Computed values

Formula, Space group, Case, Method, Remark, Result, experimental value
tetragonal HfO8Si2Sn, "I-4m2, #119", -, SG4, -, hole effective mass (harmonic mean over directions) 2.267 m_0, -
rhombohedral C2TaZr, "R-3m, #166", -, r2SCAN meta-GGA, -, volume per atom 12.0 Å3/atom, -
monoclinic Cd2MgSe4Zn, "Cm, #8", -, DFT (PBEsol), -, formation energy from the elements -0.74 eV atom⁻¹, -
tetragonal Cu6NiPt, "P4/mmm, #123", -, AM05, -, volume per atom 11.7 Å3/atom, -
monoclinic AgBiCl6K, "C2, #5", -, r2SCAN meta-GGA, -, lowest Γ-point phonon frequency excluding acoustic modes (imaginary reported as negative) 23.52 cm^-1, -
ScBiO4, C2/c, -, r2SCAN meta-GGA, without LO-TO splitting, highest optical phonon frequency at Γ 646 cm^-1, -
orthorhombic Ga4S4SeTe, "Imm2, #44", -, DFT (PBEsol), -, volume per atom 24.8 Å3/atom, -
Cu3AgCl4, I-42m, -, r2SCAN meta-GGA, -, formation energy from the elements -0.56 eV atom⁻¹, -
ZrIrCuAl, F-43m, -, HSE12s, -, calculated bandgap 0.00 eV, -
tetragonal BCHf2, "I4_1/amd, #141", -, DFT (PBEsol), -, lowest Γ-point phonon frequency excluding acoustic modes (imaginary reported as negative) 142.2 cm^-1; e-ph resistivity at 300 K (I ∥ ab) 6.883 μΩ cm; c-axis electron-phonon resistivity at 300 K 12.90 μΩ cm; total EPC strength λ 0.268; mean free path of electrons at 300 K 14.84 nm, -
monoclinic BrF3PdRbTl, "Pm, #6", under biaxial strain of -1% in the (001) plane, DD-r2SCANH, -, calculated E_g (direct) 4.409 eV, -
cubic PdSn2, "Fm-3m, #225", -, DFT (PBEsol), doubtful, electronic DOS in a window of about ±0.4 eV centered on the Fermi energy 0.379 states/eV per atom, -
rhombohedral MoNb3S8, "R3m, #160", -, rMS-RPBEl, doubtful: it includes the strain energy of another functional's geometry, formation energy referenced to the R3m phases of MoS2 and NbS2 9.027 meV atom⁻¹, -
In2NSb, P3m1, on the lattice of In2NAs, HSE06 hybrid DFT, -, calculated bandgap 0.00 eV, -
orthorhombic Al3As2InP2, "Pmm2, #25", in the unit cell of GaAl3P2As2, HSE06 hybrid DFT, -, calculated E_g (direct) 1.989 eV, -
trigonal AsGa3P2, "P3m1, #156", under biaxial strain of -0.75% in the (0001) plane, DFT (PBEsol), -, volume per atom 20.7 Å3/atom, -
cubic AlPt3, "Pm-3m, #221", under biaxial strain of -1.2% in the (001) plane, PET-OMAD-S (machine-learned potential), -, strain energy E_s 4.002 meV atom⁻¹; ⟨σ_∥⟩ (tension positive) -3.797 GPa, -
MgTaIr2, P4/mmm, -, r2SCAN meta-GGA, -, formation energy from the elements -0.63 eV atom⁻¹, -
monoclinic Bi2SeTe2, "P2_1/m, #11", -, DFT (PBEsol), without LO-TO splitting, highest optical phonon frequency at Γ 154 cm^-1, "Bi2SeTe2 (R-3m): highest zone-centre phonon = 155 cm⁻¹ (at 10 K, by Raman scattering, on a single crystal)"
SrCuTeF, P4/nmm, -1.2% uniaxial strain along [100], DFT (PBEsol), -, "orientationally averaged electronic relative permittivity ε_r,∞ 6.917; n_avg (long-wavelength limit, mean over directions) 2.630", -
trigonal SbTe2Y3, "P-3m1, #164", in the unit cell of In3SbTe2, r2SCAN meta-GGA, -, e-ph resistivity at 300 K (I ∥ ab) 35.39 μΩ cm; c-axis electron-phonon resistivity at 300 K 32.94 μΩ cm; total EPC strength λ 0.521; mean free path of electrons at 300 K 4.800 nm, -
CdHgMg4S6, P3m1, -, PET-OMat-S (machine-learned potential), -, C44 17.20 GPa; ν_VRH 0.348; polycrystalline longitudinal sound velocity 4.741 km s⁻¹; polycrystalline shear wave velocity 2.290 km s⁻¹; Debye temperature from elastic constants 264.8 K, -
monoclinic Hf2Se6Ti, "C2/m, #12", -, r2SCAN+rVV10, without LO-TO splitting, highest optical phonon frequency at Γ 267 cm^-1, -
ZnCd2Se3, P3m1, -1% uniaxial strain along [0001], DFT-LDA, -, strain energy E_s 0.609 meV atom⁻¹; uniaxial stress (tension positive) -0.757 GPa, -